## hafnium titanium arsenide (HfTi4As3) [Pnma, No. 62]
DFT (r2SCAN) results
bulk modulus: 145 GPa

## CoTeO4 [P2_1/c, No. 14]
DFT (r2SCAN) results
bulk modulus: 167 GPa

## H3O2Fe2As4F25 [Pmc2_1, No. 26]
r2SCAN+U+rVV10 results
bulk modulus: 23 GPa

## cesium platinum arsenide (Cs2PtAs2) [Cmcm, No. 63]
DFT (r2SCAN) results
bulk modulus: 19 GPa

## MoAgAsS [P3m1]
r2SCAN+rVV10 results
bulk modulus: 104 GPa

## Mn3GeB [Pm-3m]
DFT (r2SCAN) results
bulk modulus: 69 GPa

## spinel Cr2CdS4 [Fd-3m, No. 227]
DFT (r2SCAN) results
bulk modulus: 89 GPa

## iron oxide (Fe2O3) [Imma, No. 74]
r2SCAN+U results
bulk modulus: 160 GPa
experiment: Fe2O3 (corundum type, R-3c): bulk modulus = 219 GPa (single crystal, 300 K, single-crystal X-ray diffraction)

## SbSeI [Pnma, No. 62]
r2SCAN+rVV10 results
bulk modulus: 21 GPa

## calcium nickel oxide (CaNiO2) [R-3m, No. 166]
r2SCAN+U results
bulk modulus: 155 GPa

## Co2VO4 [Cm]
r2SCAN+U results
bulk modulus: 174 GPa

## Co2PdS4 [Imma]
DFT-PBEsol results
bulk modulus: 146 GPa

## RbFeTe2 [I-4m2]
DFT (r2SCAN) results
bulk modulus: 26 GPa

## CuAgK4SiF12 [I4_1md, No. 109]
r2SCAN+U+rVV10 results
bulk modulus: 37 GPa

## MnCo2CuAl4 intermetallic [Cmmm, No. 65]
DFT (r2SCAN) results
bulk modulus: 128 GPa

## barium tin oxide (Ba3SnO) [Cmcm, No. 63]
DFT (r2SCAN) results
bulk modulus: 34 GPa